Calculated properties

silicon ditelluride (space group I-42d), temperature: 300 by HSE06 → lattice thermal conductivity in its best direction at 300 K by the Boltzmann equation in HSE06 3.31 W/(m K), mean lattice thermal conductivity with one isotope of each element at 300 K by the Boltzmann equation in HSE06 3.10 W/(m K), share of the heat-carrying phonons' scattering that is by four-phonon collisions at 300 K by the Boltzmann equation in HSE06 13.4 %, free path beyond which half of the heat is carried at 300 K by the Boltzmann equation in HSE06 30.2 nm, lattice thermal conductivity along a at 300 K by the Boltzmann equation in HSE06 2.85 W/(m K), lattice thermal conductivity along b at 300 K by the Boltzmann equation in HSE06 2.85 W/(m K)
tetradymite-type Sb2Te2Se by r2SCAN+rVV10 → volume 31.2 Å³/atom [experimental value: volume = 30.32 Å³/atom (302 K, diffraction)]